Computed values

DFT (PBEsol) gives CCOC(100) surface (space group I4/mmm, no. 139) (slab thickness = 7.7 Å) a work function of 5.1 eV. DFT (PBE) predicts that tetragonal SrTiO3 (space group I4/mcm) has a volume of 12 Å³/atom. In experiments on it, the volume is 11.84 Å³/atom (diffraction). DFT (PBEsol) predicts that a neutral interstitial O atom in TiRhCu$_{2}$Al$_{8}$ (space group P422, no. 89) (supercell of 24 atoms) has a density of states within about 0.4 eV of the Fermi level of 0.422 states/eV per atom. DFT (PBE) gives the (0001) surface of β-Ge3N4 (space group P63/m) (4.7 Å film) an ionization energy of 6.1 eV. DFT (PBEsol) gives a N atom occupying a C lattice site in a sheet of Nb$_{2}$CS$_{2}$ (N doping level: 25%) a density of states within about 0.4 eV of the Fermi level of 0.260 states/eV per atom. DFT (PBEsol) gives Hf$_{5}$Zr$_{3}$C$_{2}$N$_{6}$ (space group Pm, no. 6) a density of states within about 0.4 eV of the Fermi level of 0.267 states/eV per atom and an energy of mixing from Hf4CN3 and Zr4CN3 in the R-3m structure of 3.733 meV/atom. DFT (PBEsol) gives HfNb$_{2}$CN$_{2}$(010) surface (space group Imm2, no. 44) (slab thickness = 8.8 Å) a mean distance to the nearest neighbour of 2.149 Å, a distance between the film's outermost nuclei of 6.852 Å and a shortest distance between two atoms of 2.087 Å. DFT (PBEsol) gives zinc-blende SiGe(110) surface (space group F$\bar{4}$3m, no. 216) (H-terminated 11.8 Å slab) an electron affinity of 3.6 eV. DFT-LDA gives TiNbO$_{4}$(100) surface (space group P$\bar{4}$2$_{1}$m, no. 113) (slab thickness = 7.0 Å) a mean distance to the nearest neighbour of 1.871 Å, a distance between the film's outermost nuclei of 6.565 Å and a shortest distance between two atoms of 1.811 Å. WC gives PbLi2Sn (space group Fm-3m) a computed band gap of 0.0 eV. r2SCAN meta-GGA predicts that a neutral Hf-site vacancy (site 2 of 2) in Hf$_{3}$ZrO$_{8}$ (space group Pmm2, no. 25) (supercell of 24 atoms) has a net spin moment of the cell of 4 μB and a largest spin moment on one atom of 0.744 μB. r2SCAN meta-GGA gives CoNiCuSn(010) surface (space group P2$_{1}$/m, no. 11) (slab thickness = 4.3 Å) a net moment of 0.5 μB/atom. DFT (PBEsol) predicts that rock-salt ZnO (space group Fm-3m) has a computed band gap of 0.9 eV. In experiments on ZnO (wurtzite, P63mc), the band gap is 3.35 eV (300 K, direct). DFT (PBEsol) predicts that SnGe(001) surface (space group Pmma, no. 51) (H-terminated 12.3 Å slab) has a distance between the film's outermost nuclei other than H of 10.49 Å and a shortest distance between two atoms other than H of 2.533 Å. DFT (PBE) gives sodium zinc antimonide(100) surface (space group P4/nmm, no. 129) (slab thickness = 6.7 Å) an electron affinity of 3.5 eV. DFT (PBE) gives Cu2FeGeS4 (space group I-42m) (remark: not the ground state) a lattice constant a of 5.332 Å and a lattice constant c of 10.57 Å. Measurements on it find a = 5.335, c = 10.523 Å (295 K, powder XRD). DFT (PBEsol) gives the (001) surface of rutile CrO2 (space group P42/mnm) (7.2 Å film) a surface energy of 1.8 J/m2. SevenNet-l3i5+D3(BJ) (machine-learned potential) gives Mg3CdO4 (space group P-43m) a transverse speed of sound in a polycrystal of 2.949 km/s and an elastic Debye temperature of 420.0 K. DFT (PBE) gives CaF2-type nickel disilicide(111) surface (slab thickness = 9.3 Å) (remark: doubtful: it includes the strain energy of another functional's geometry) a surface energy of 1.0 J/m2. DFT (PBE) predicts that a C atom occupying a N lattice site in Ti$_{2}$NCl (space group P$\bar{6}$m2, no. 187) (1 in every 9 substituted) has a density of states within about 0.4 eV of the Fermi level of 0.619 states/eV per atom. RPBE predicts that orthorhombic platinum monosilicide(010) surface (slab thickness = 9.0 Å) (remark: doubtful: it includes the strain energy of another functional's geometry) has a surface energy of 1.4 J/m2. HSE06@PBE predicts that InGaAl2N4 (space group Pm) has a computed band gap of 2.9 eV. PBE+D3(BJ) predicts that a two-dimensional structure of SnSSe (space group P$\bar{3}$m1, no. 164) (2L) has a mean distance to the nearest neighbour of 2.642 Å, a height between the outermost atoms of 8.890 Å and a mean spacing of the layers of 5.762 Å. PET-OMAD-S (machine-learned potential) gives In2GaP2As (space group Cm) a bulk modulus of 63 GPa. HSE06@PBE predicts that the (001) surface of thenardite (Na2SO4) (space group Fddd) (9.4 Å film) has an electron affinity of 1.9 eV. DFT (PBEsol) predicts that a neutral Si-site vacancy (next to 4 Hf, 2 Si and 3 Zr) in HfZrSi$_{2}$ (space group Pmn2$_{1}$, no. 31) (supercell of 32 atoms) has a density of states within about 0.4 eV of the Fermi level of 0.424 states/eV per atom. DFT (PBE) predicts that the (100) surface plane of BaSrHf2O6 (space group No. 121) (8.8 Å film) has a mean distance to the nearest neighbour of 2.142 Å, a distance between the film's outermost nuclei of 7.883 Å and a shortest distance between two atoms of 1.939 Å. PET-OMat-S+D3(BJ) (machine-learned potential) predicts that Al$_{4}$PAs$_{3}$(010) surface (space group Cm, no. 8) (slab thickness = 9.9 Å) has a surface energy of 0.9 J/m2. DFT-LDA gives a two-dimensional structure of Bi$_{2}$Sb$_{2}$SeTe$_{5}$ (space group Pm, no. 6) (thickness 1 layer) (remark: doubtful) an ionization energy of 5.3 eV. HSE06@PBE gives a sheet of InGa5Se4S2 (space group Cm) (2 layers) a computed smallest direct gap of 2.308 eV. r2SCAN+rVV10 gives Na$_{3}$LiF$_{4}$ (space group Pm$\bar{3}$m, no. 221) a volume of 11 Å³/atom. DFT (PBE) predicts that S substituting for P in In2PSb (space group R3m) (14.3% S) has a density of states within about 0.4 eV of the Fermi level of 0.121 states/eV per atom.